DFT results

According to r2SCAN, Lu3Pd4 (R-3, No. 148) has a lattice constant a (hexagonal axes) of 12.867 Å and a lattice constant c (hexagonal axes) of 5.652 Å.
According to HSE06, wurtzite-type GaN doped with zinc on 2.08% of the cation sites and oxygen on 2.08% of the anion sites (zero pressure, one Ga47ZnN47O SQS) (remark: not checked against measurements) has a lattice constant a of 3.187 Å and a lattice constant c of 5.180 Å.
According to PBEsol, wurtzite-type AlN doped with calcium on 4.17% of the cation sites and oxygen on 4.17% of the anion sites (zero pressure, one Al46Ca2N46O2 SQS) (remark: not checked against measurements) has a lattice constant a of 3.138 Å and a lattice constant c of 4.999 Å.
At the PBEsol level, Zn-Ti co-doped wurtzite AlN with 16.7% Zn and 16.7% Ti on the cation sites ((0001) film, +1% biaxial strain, one Al32Zn8Ti8N48 SQS) (remark: not checked against measurements) shows a lattice constant a of 3.200 Å and a lattice constant c of 4.984 Å.
According to RPBE, B2 RhAl has a lattice constant a of 3.020 Å. In the lab, RhAl (Pm-3m) shows a = 2.981 Å (B2).
According to r2SCAN, Y3Ge5 (Fdd2) (axes a < c < b) has a lattice constant a of 5.771 Å, a lattice constant b of 17.350 Å and a lattice constant c of 13.754 Å.
At the PBEsol level, SrCu2Si2 (I4/mmm) shows a lattice constant a of 4.1356 Å and a lattice constant c of 9.8301 Å. In experiments on it, a = 4.2 Å.
At the r2SCAN level, Ag2ScAl (Fm-3m, No. 225) shows a lattice constant a of 6.560 Å. As measured, Ag2ScAl (Fm-3m) has a = 6.564 Å (diffraction).
According to LDA, Ca-substituted perovskite SrTiO3 (4 Ca on Sr sites per 8 formula units) (one quasi-random cell, (001) film at -2% biaxial strain, space group P42mc, pseudocubic axes a ≤ b) (remark: not checked against measurements; for one orientation of the dopants) has a lattice constant a of 3.746 Å, a lattice constant b of 3.746 Å, a lattice constant c of 3.951 Å and a volume per formula unit of 55.45 Å³.
According to LDA, wurtzite Al0.75Sc0.25N with Be on 18.8% of the cation sites and compensating vacancies on 6.25% of the N sites (zero pressure, one Al27Sc12Be9N45 SQS) (remark: not checked against measurements) has a lattice constant a of 3.228 Å and a lattice constant c of 4.719 Å.
According to PBEsol, Zn-Ti co-doped wurtzite AlN with 12.5% Zn and 12.5% Ti on the cation sites (zero pressure, one Al36Zn6Ti6N48 SQS) (remark: not checked against measurements) has a lattice constant a of 3.159 Å and a lattice constant c of 5.005 Å.
According to r2SCAN, ZB AlN containing 4.17% beryllium and 4.17% hafnium (cation basis) (zero pressure, one Al44Be2Hf2N48 SQS) (remark: not checked against measurements) has a lattice constant a of 4.382 Å.
At the r2SCAN level, Hf6CoBi2 (P-62m, No. 189) shows a lattice constant a of 7.807 Å and a lattice constant c of 3.620 Å. Measurements on it find a = 7.778, c = 3.626 Å (polycrystal, powder XRD).
According to LDA, Ca-Ti co-doped wurtzite AlN with 16.7% Ca and 16.7% Ti on the cation sites (zero pressure, one Al32Ca8Ti8N48 SQS) (remark: not checked against measurements) has a lattice constant a of 3.229 Å and a lattice constant c of 5.041 Å.
According to r²SCAN+rVV10, h-BN-like ZnO with 50% Mg substitution on the cation sublattice, layers constrained to be planar (zero pressure, one Zn24Mg24O48 SQS) (remark: not checked against measurements) has a lattice constant a of 3.453 Å and a lattice constant c of 4.285 Å.
According to r²SCAN+rVV10, rock salt Al0.67Sc0.33N with P on 8.33% of the anion sites (zero pressure, one Al32Sc16P4N44 SQS) (remark: not checked against measurements) has a lattice constant a of 4.318 Å.
At the r²SCAN+rVV10 level, zinc blende Al0.75Sc0.25N with Zn on 6.25% of the cation sites and compensating vacancies on 2.08% of the N sites (stress-free, one quasi-random Al33Sc12Zn3N47 cell) (remark: not checked against measurements) shows a lattice constant a of 4.498 Å.
At the r2SCAN level, wurtzite Al0.75Sc0.25N with La on 16.7% of the cation sites ((0001) film at +3% biaxial strain, one quasi-random Al28Sc12La8N48 cell) (remark: not checked against measurements) shows a lattice constant a of 3.471 Å and a lattice constant c of 5.035 Å.
At the LDA level, zinc blende GaN with Zn on 33.3% of the cation sites and Nb on 16.7% of the cation sites (stress-free, one quasi-random Ga24Zn16Nb8N48 cell) (remark: not checked against measurements) shows a lattice constant a of 4.534 Å.
At the PBEsol level, h-BN-like Al0.67Sc0.33N with 8.33% Ga substitution on the cation sublattice, layers constrained to be planar (wz (0001) in-plane lattice, ε∥ = -2%, 1 SQS, Al28Sc16Ga4N48) (remark: not checked against measurements) shows a lattice constant a of 3.206 Å and a lattice constant c of 4.606 Å.
At the LDA level, Ca2ZrO4 (Ruddlesden-Popper) ((001) film under +2% biaxial strain, Pbca, axes of the ideal Ruddlesden-Popper cell with a ≤ b) (remark: not checked against measurements) shows a lattice constant a of 4.086 Å, a lattice constant b of 4.086 Å, a lattice constant c of 11.411 Å, a volume per formula unit of 95.24 Å³ and a mean bond angle at the anions that join octahedra of 147.8 degrees.
At the r2SCAN level, Ni2TiSn (Fm-3m) (remark: the lattice has imaginary phonons at 295 K in one or more functionals) shows a lattice constant a of 6.067 Å. In experiments on it, a = 6.095 Å (full-Heusler cubic, powder).
According to r²SCAN+rVV10, wurtzite Ga0.75Sc0.25N with Y on 12.5% of the cation sites (stress-free, one quasi-random Ga30Sc12Y6N48 cell) (remark: not checked against measurements) has a lattice constant a of 3.363 Å and a lattice constant c of 5.183 Å.
At the HSE06 level, Sc,W-codoped polar orthorhombic Hf0.5Zr0.5O2 (Pca2₁) with 6.25% Sc and 3.12% W on the cation sites (zero pressure, one Zr15Hf14Sc2WO64 SQS) (remark: not checked against measurements) shows a lattice constant a of 5.256 Å, a lattice constant b of 5.035 Å and a lattice constant c of 5.068 Å.
According to r²SCAN+rVV10, wurtzite-type Ga0.75Sc0.25N with yttrium substituted on 4.17% of the cation sites (zero pressure, one Ga34Sc12Y2N48 SQS) (remark: not checked against measurements) has a lattice constant a of 3.296 Å and a lattice constant c of 5.201 Å.
At the PBEsol level, MgO:Be (rock salt, 6 Be_Mg in 16 f.u.) (most favorable arrangement found, cell and ions relaxed, space group P1, referred to pseudo-cubic axes a ≤ b ≤ c) (remark: not checked against measurements; the rock-salt cell is probably only metastable; the rock-salt cell is far from its ideal form) shows a lattice constant a of 4.194 Å, a lattice constant b of 4.200 Å, a lattice constant c of 4.395 Å, a volume per formula unit of 19.18 Å³ and a largest deviation of a cell angle from 90° of 7.7 degrees.
At the r²SCAN+rVV10 level, polar orthorhombic (Pca21) HfO2 with Ce on 6.25% of the cation sites, with the dopants filling adjacent cation planes in turn, normal to the polar phase's c axis (stress-free, Hf30Ce2O64 cell) shows a lattice constant a of 5.252 Å, a lattice constant b of 5.048 Å and a lattice constant c of 5.071 Å.
According to r²SCAN+rVV10, h-BN-like AlN with 16.7% La substitution on the cation sublattice, layers constrained to be planar (zero pressure, one Al40La8N48 SQS) (remark: not checked against measurements) has a lattice constant a of 3.445 Å and a lattice constant c of 4.497 Å.
According to RPBE, delafossite CoPdO2 (R-3m, No. 166) has a lattice constant a (hexagonal axes) of 2.892 Å and a lattice constant c (hexagonal axes) of 17.989 Å.
According to PBEsol, Ti- and O-deficient BaTiO3 perovskite (1 V_Ti and 2 V_O in 8 formula units) (most stable configuration found, fully relaxed, monoclinic Cm, pseudocubic a ≤ b ≤ c) (remark: not checked against measurements) has a lattice constant a of 3.969 Å, a lattice constant b of 3.969 Å, a lattice constant c of 4.047 Å, a volume per formula unit of 63.75 Å³, a mean bond angle at the anions that join octahedra of 172.0 degrees and a largest deviation of a cell angle from 90° of 0.3 degrees.
At the PBEsol level, B2 YMg shows a lattice constant a of 3.759 Å. Experimentally, it has a = 3.8 Å (cubic, phase in as-cast multiphase Mg-Ca-Mn-Zr-Y alloy, XRD).
According to PBEsol, Ca,W-codoped polar orthorhombic Hf0.5Zr0.5O2 (Pca2₁) with 6.25% Ca and 6.25% W on the cation sites (zero pressure, one Hf14Zr14Ca2W2O64 SQS) (remark: not checked against measurements) has a lattice constant a of 5.244 Å, a lattice constant b of 5.043 Å and a lattice constant c of 5.068 Å.